Within revPBE+D3(BJ), a trigonal ordered Ga₀.₅Al₀.₅P(11-20) slab [P3m1, no. 156] (slab thickness = 5.8 Å) is found to have an electron affinity (EA) of 4.44 eV.

Within GGA-PBEsol, a Zn_Ga center in hexagonal AuGaO₂ [P6₃/mmc, no. 194] (dopant: Zn, 25%) is found to have a density of states within about 0.4 eV of the Fermi energy of 0.256 states/eV per atom.

The (11-20) surface of Ga5P2As2Sb [R3m] (8.1 Å film) was studied in LDA, where its valence band maximum below the vacuum level equals 5.09 eV.

A sheet of Hf2Zr2S5Se3 [Cm] (2 layers) was studied in PET-OMAD-S+D3(BJ) (machine-learned potential), where its energy of cleavage equals 0.72 J/m^2.

Within LDA, a hexagonal NbP(11-20) slab [P-6m2, no. 187] (slab thickness = 9.9 Å) (remark: doubtful: it includes the strain energy of another functional's geometry) is found to have a surface formation energy of 2.74 J/m^2.

Within GGA-PBE, a sheet of CdGeBr4Cl2 is found to have a conduction-band effective mass of 1.88 m0.

A (110) film of InAs (about 9 Å thick, with antimony in place of the outermost arsenic) was studied in HSE06@PBE, where its valence band maximum below the vacuum level equals 4.71 eV.

Within r²SCAN, orthorhombic Al₆As₂PSb₃ [Pmm2, no. 25] is found to have a computed band gap E_g of 0.77 eV.

rhombohedral ordered YAl₀.₅Ga₀.₅O₃ [R-3, no. 148] was studied in revPBE, where its conduction-band effective mass equals 0.54 m0.

Mg2Zn2SiGeO8 [Cm] was studied in MACE-MPA-0 (machine-learned potential), where its ΔH_f equals -2.24 eV atom⁻¹.

Within GFN1-xTB (tight binding), rhombohedral ordered Ge₀.₈Si₀.₂ [R-3m, no. 166] is found to have a computed largest energy gap near the Fermi level of 0.228 eV and a computed ε(lowest unoccupied) − ε(highest occupied) of 0.228 eV. As measured, Ge0.8Si0.2 (alloy, Fd-3m) has a band gap of 0.86 eV (single crystal).

a trigonal SrCdSnH₂(11-20) slab [P3m1, no. 156] (slab thickness = 11.9 Å) was studied in RPBE, where its electron affinity (EA) equals 3.44 eV.

Within HSE06@PBE, a cubic AlSb(110) slab [F-43m, no. 216] (slab thickness = 13.2 Å) is found to have a valence band maximum below the vacuum level of 5.14 eV. In experiments on it, the ionisation energy is 5.22 eV ((110) face).

Within GGA-PBE, an orthorhombic RhPtPb₄(110) slab [Cmme, no. 67] (slab thickness = 10.1 Å) is found to have a density of states within about 0.2 eV of the Fermi energy of 0.706 states/eV per atom.

Within GGA-PBEsol, a chalcopyrite AgInS₂(110) slab [I-42d, no. 122] (slab thickness = 6.2 Å) is found to have an electron affinity (EA) of 4.33 eV.

monoclinic ordered ZnS₀.₂Se₀.₄Te₀.₄ [Cm, no. 8] was studied in GGA-PBE, where its average nearest-neighbor distance around Zn (CN = 4) equals 2.539 Å.

A sheet of TaS₂ was studied in r²SCAN, where its E_vac − E_F equals 6.07 eV.

WFe2Al [Fm-3m] was studied in GGA-PBE (remark: not the ground state), where its net spin moment equals 0.22 Bohr magnetons per atom.

a trigonal Ta₂NbC₃(10-10) slab [P-3m1, no. 164] (slab thickness = 5.5 Å) was studied in GGA-PBE, where its average nearest-neighbor distance equals 2.047 Å, its extent of the slab's atomic coordinates along the surface normal equals 4.313 Å and its shortest interatomic contact equals 2.013 Å.

Within r2SCAN+rVV10, monoclinic Ca₄SnPbO₈ [P2/m, no. 10] is found to have a bulk modulus of 128 GPa.

Within PBEsol+D3(BJ), a sheet of romarchite (SnO) (5-layer stack) is found to have a valence band maximum below the vacuum level of 4.24 eV. As measured, SnO (P4/nmm) has an ionisation energy of 4.65 eV (film, p-type, measured in air, photoelectron spectroscopy in air).

Within GGA-PBEsol, a neutral Li interstitial in 1T-TiSe2 [P-3m1] (under -3.6% of biaxial strain in the (0001) plane, 27-atom cell, Ti-rich) (remark: doubtful: it includes the strain energy of another functional's geometry) is found to have an energy of formation of -1.49 eV.

Within BLYP, a monoclinic HfNbO₄(001) slab [P2₁/c, no. 14] (slab thickness = 8.0 Å) is found to have an E_vac − E_F of 3.17 eV.

Within revPBE+D3(BJ), a Si_P center in tetragonal AlP [I-4m2, no. 119] (-0.8% biaxial strain in the (001) plane, 1/27 doping) (remark: doubtful: the moment doesn't fit the electron count, so bands are partly filled on this k-mesh) is found to have a total magnetization of the cell of 0.501 Bohr magnetons and a maximum local spin moment of 0.191 Bohr magnetons.